Computed values

## WO2Cl2 (space group #26), under biaxial strain of -1% in the (100) plane
M08-SO results
computed lowest direct bandgap: 5.816 eV
lab value: unstrained WO2Cl2 (Cc): band gap = 2.8 eV (UV-vis diffuse reflectance)

## AlCoB (space group #129)
AM05 results
density of states within about 0.2 eV of the Fermi energy: 0.429 states/eV per atom